DFT results

Crystal  Space group  Case  experiment  Method  Remark  Result
Hf2Zr2O  P4/mmm  -  -  DFT-r2SCAN  -  density of states within about 0.2 eV of the Fermi level 0.653 states/eV per atom; Drude plasma energy (mean over directions) 4.719 eV; Drude plasma energy (in the basal plane) 4.702 eV; Drude plasma energy (along c) 4.753 eV; resistivity times mean free path, ρλ (mean over directions) 11.24 10⁻¹⁶ Ω m²; resistivity times mean free path, ρλ (in the basal plane) 11.33 10⁻¹⁶ Ω m²
scheelite-type potassium pertechnetate  -  -  volume 16.99 Å³/atom (diffraction)  DFT (LDA)  -  volume 15.3 Å³/atom
In2Al2P3Sb  R3m  +1% biaxial strain in the (11-20) plane  -  DFT-HSE06  without LO-TO splitting  top optical phonon 433 cm-1
Zr6NiGa2  P-62m  at 2 GPa  -  DFT-HSE06  without LO-TO splitting  top optical phonon 228 cm-1
Ti6AgSn  P-6m2  -  -  DFT-r2SCAN  doubtful  phonon-limited resistivity at 300 K 128.3 μΩ cm
SrCa3Se8  P2  -  -  SCAN  doubtful: it includes the strain energy of another functional's geometry  energy of formation -1.46 eV/atom
BaZnGe  P6_3/mmc  -  -  DFT-r2SCAN  doubtful  resistivity from phonons at 300 K (in the basal plane) 53.90 μΩ cm; resistivity from phonons at 300 K (along c) 166.0 μΩ cm; electron-phonon coupling constant λ 0.193; electrons' mean free path at 300 K 10.79 nm
ScGa2AlN4  P3m1  -3% equibiaxial strain in (0001)  -  OFR2  -  energy relative to the unstrained cell 26.02 meV/atom; mean in-plane stress, positive in tension -11.85 GPa
WRhCu4  F-43m  -  -  PET-OMAD-S (machine-learned potential)  -  lowest optical phonon at the zone centre (negative if imaginary) 89.51 cm⁻¹
AlSCl  P3m1  +1% uniaxial strain along [1-100]  -  r2SCAN+D3(BJ)  -  lowest optical phonon at the zone centre (negative if imaginary) 79.02 cm⁻¹
kesterite CuAgZnSnS4  -  -  -  B3PW91  -  volume 21.7 Å³/atom
RbTlS2  P-6m2  -  -  DFT-r2SCAN  -  volume 32.4 Å³/atom
AgCuGa2Se4  I-42m  -  -  DFT-PBEsol  -  elastic constant C44 32.28 GPa; Poisson's ratio (Hill average) 0.342; longitudinal speed of sound in a polycrystal 4.114 km/s; transverse speed of sound in a polycrystal 2.017 km/s; elastic Debye temperature 237.6 K
In3Ga3As2P4  Pmm2  -  -  DFT-PBEsol  -  volume 23.5 Å³/atom
MgAgCl3  R-3  +1.5% equibiaxial strain in (0001)  -  r2SCAN+D3(BJ)-ATM  -  static permittivity 8.4
NbTi2Ru  P4/mmm  -  -  rev-vdW-DF2  -  energy of formation -0.37 eV/atom
Sr4Au2N  I4/mmm  -  -  HISS  -  density of states within about 0.2 eV of the Fermi level 0.365 states/eV per atom
hollandite titanium dioxide  -  -  TiO2 (P42/mnm): thermal conductivity 9.3 W/(m K) (along c, 295 K, time-domain thermoreflectance); TiO2 (phase not stated): thermal conductivity 8.8 W/(m K); TiO2 (rutile, P42/mnm): thermal conductivity 8.8 W/(m K) (single crystal, in the basal plane, 313 K)  DFT-r2SCAN  doubtful: two programs disagree under PBEsol  mean lattice thermal conductivity at 300 K 5.693 W/(m K); lattice thermal conductivity across the c axis at 300 K 4.017 W/(m K); lattice thermal conductivity along the c axis at 300 K 9.044 W/(m K); mean lattice thermal conductivity at 300 K with a single isotope of each element 5.705 W/(m K)
Pt2PdGa  Fmmm  -  -  DFT-r2SCAN  -  density 15.80 g/cm³; mean distance to the nearest neighbour 2.581 Å; lattice constant a 7.644 Å; lattice constant b 7.791 Å; lattice constant c 7.993 Å; mean distance from the Ga site to its 12 nearest neighbours 2.770 Å
barium orthosilicate (Ba2SiO4)  Fddd  -  -  DFT-PBEsol  -  static permittivity 10.9
Na8Se3O  Pm-3m  -  -  DFT-PBEsol  -  mean electronic relative permittivity 3.995; long-wavelength refractive index (mean over directions) 1.999; birefringence (extraordinary less ordinary index) 0.000
TeSe2  C2  under uniaxial strain of -2% in the [010] direction  -  PET-OMat-S+D3(BJ) (machine-learned potential)  doubtful: it relaxed to a cell whose proportions differ from the given one's by over 8%  energy relative to the unstrained cell 0.943 meV/atom; uniaxial stress, positive in tension -0.550 GPa
cubic cadmium telluride  -  -  thermal conductivity 5.85 W/(m K) (sphalerite, 300 K)  PET-OMat-S+D3(BJ) (machine-learned potential)  -  mean lattice thermal conductivity at 300 K 5.316 W/(m K); mean lattice thermal conductivity at 300 K with a single isotope of each element 5.444 W/(m K)
InHSe  P-1  -  -  r2SCAN+D3(BJ)  -  volume 24.6 Å³/atom